Computed values

Compound & Space group & System & Theory & Remark & Result & expt. \\
\hline
intermetallic Au3In & Fmmm, No. 69 & - & PET-OMat-S (machine-learned potential) & - & volume 18.9 Å³ per atom & Au3In (Pmmn): volume = 17.98 Å³/atom (diffraction) \\
AlAsBiGa & R3m, No. 160 & Pb on the Ga site, 1 of 7 replaced & PET-OMAD-S (machine-learned potential) & - & substitution energy 0.97 eV & - \\
YInN2 & P4/mmm & - & DFT (r2SCAN) & doubtful & density of states within about 0.2 eV of the Fermi level 0.009 states/eV per atom & - \\
rock-salt LaSe & Fm-3m & (001) surface, 18.3 Å film & MACE-MPA-0 (machine-learned potential) & - & surface energy 0.46 J/m² & - \\